Computed values

According to PBEsol, the point defect Pb_Zr (next to 2 C and 4 N) in Zr4CN3 (Pm-3m) (6.25% Pb) has a lattice constant a of 4.616 Å, a mean distance from the doped site to its 6 nearest neighbours of 2.418 Å and a change in volume per atom of 2.311 %.

At the HSE06 level, NbTaK2O6 (R3m) (remark: doubtful: it includes the strain energy of another functional's geometry) shows an energy of mixing from KNbO3 and KTaO3 in the R3m structure of 3.489 meV/atom.

At the PBE level, NiPtGe2 (Pmc2_1) shows a volume of 15.3 Å³/atom.

At the EAM (force field) level, the (010) surface of Fe2Co (Fmmm) (4.0 Å film) shows a surface energy of 1.68 J/m2.

According to PBE0, the point defect Se_Mo^× (next to 6 S) in MoSSe (P-6m2) (24-atom cell) (remark: doubtful) has a computed widest gap near the Fermi level of 1.243 eV. Experiment gives MoSSe (Janus 1H monolayer, P3m1) an optical gap of 1.75 eV (monolayer, 77 K, photoluminescence).

According to PBE, a neutral Mn-on-Ca antisite in CaMn2O4 (C2/c) (28-atom cell) has a computed widest gap near the Fermi level of 1.130 eV and a computed gap between filled and empty levels of 1.130 eV.

At the PBEsol level, the (11-20) surface of HgCdSTe (R3m) (8.7 Å film) shows an ionization energy of 5.36 eV.

At the LDA level, a (11-20)-oriented Li4SSe surface (R-3m) (10.4 Å film) (remark: doubtful: it includes the strain energy of another functional's geometry) shows a surface energy of 0.56 J/m2.

At the PBEsol level, the point defect Al_i^× in Al12W (Im-3) (26-atom cell, Al-rich) (remark: doubtful: it includes the strain energy of another functional's geometry) shows a defect formation energy of 1.90 eV.

According to PBEsol, As substituting for S in MgIn2S4 (I41/amd) (1 in 16) has a lattice constant a of 7.585 Å, a lattice constant c of 10.90 Å, a mean distance from the doped site to its 4 nearest neighbours of 2.665 Å and a change in volume per atom of 1.059 %.

At the HSE06@PBE level, a (001)-oriented rutile tin(IV) oxide surface (4.8 Å film) shows an electron affinity of 5.59 eV. In experiments on SnO2 (P42/mnm), the electron affinity is 4.8 eV.

According to PBE, Si5GeSn4 (R3m) has an energy of formation of 0.15 eV/atom.

According to MACE-MPA-0 (machine-learned potential), Zn2SeTe (P3m1) has a shear modulus (Hill average) of 21.70 GPa, a Young's modulus (Hill average) of 56.68 GPa, an elastic constant C11 of 79.70 GPa, an elastic constant C12 of 38.82 GPa, an elastic constant C13 of 26.38 GPa and an elastic constant C33 of 95.41 GPa.

At the PBE level, the point defect Mn_Fe (site 1 of 4) in Ni3Co4Fe7 (P4/mmm) (14.3% Mn) shows a lattice constant a of 2.784 Å, a lattice constant c of 21.07 Å, a mean distance from the doped site to its 12 nearest neighbours of 2.596 Å and a change in volume per atom of 1.284 %.

At the rev-vdW-DF2 level, a sheet of Sn2HfS5Se (Cm) (2 layers) shows a hole mass (harmonic mean over directions) of 0.385 m_e.

According to r²SCAN+D3(BJ), HgZnMg2SeTe3 (Pm) (remark: doubtful: it includes the strain energy of another functional's geometry) has an energy of formation of -0.72 eV/atom.

According to MACE-MPA-0 (machine-learned potential), La2OS2 (P2_1/c) has a volume of 22.7 Å³/atom.

According to r2SCAN, a sheet of platinum disulphide has a highest zone-centre vibration of the computed cell of 351.1 cm⁻¹.

According to HSE06@PBE, a (10-10)-oriented zinc monoxide surface (8.4 Å film) has a computed smallest direct gap of 2.668 eV. When bulk ZnO (P63mc) is measured, the band gap is 3.2 eV (bulk).

According to HSE06@PBE, a (0001)-oriented Ga3NO3 surface (P6_3/m) (4.7 Å film) has a computed smallest direct gap of 2.134 eV.

According to PBE, the point defect W_V in V2Ti3Ge3 (P6_3/mcm) (1 in 8) has a density of states within about 0.4 eV of the Fermi level of 0.766 states/eV per atom.

According to vdW-DF, a (110)-oriented burnt lime surface (13.3 Å film) has an electron affinity of 0.79 eV. In the lab, CaO (Fm-3m) shows an electron affinity of 1 eV.

At the r²SCAN+rVV10 level, a (100)-oriented AgCa surface (Cmcm) (8.2 Å film) (remark: doubtful: it includes the strain energy of another functional's geometry) shows a surface energy of 0.83 J/m2.

According to PBE+D3(BJ), As2SSe2 (Cm) has a mean spacing of the layers of 6.561 Å.

According to rev-vdW-DF2, Cd3Br4Cl2 (P-1) has a computed band gap of 2.64 eV.

At the r2SCAN level, a (100)-oriented MoWTaSi6 surface (Fmm2) (4.6 Å film) shows a surface energy of 2.21 J/m2.

At the PBEsol level, the point defect Ga_P^× in Ga4PAsSb2 (P3m1) (32-atom cell) shows a mean outward shift of the defect site's first shell of neighbours of 0.002 Å and a largest shift of a host atom of 0.065 Å.

According to PBE, TaW3 (Fm-3m) has a density of states within about 0.2 eV of the Fermi level of 0.389 states/eV per atom and a mean Fermi velocity of 7.600 10⁵ m/s.

At the HSE06@PBE level, a sheet of GeAsSe (Pnna) (3 layers) shows an electron affinity of 3.62 eV.

At the r2SCAN level, ζ-Fe2N-type tungsten hemicarbide shows a density of states within about 0.4 eV of the Fermi level of 0.449 states/eV per atom.

At the PBE level, the (0001) surface of Rb3Bi (P63/mmc) (5.8 Å film) shows an ionization energy of 2.16 eV.

According to LDA, the point defect V_Te^× in Zr3Te2S (R32) (24-atom cell, from the pure elements) (remark: doubtful: it includes the strain energy of another functional's geometry) has a defect formation energy of 4.44 eV.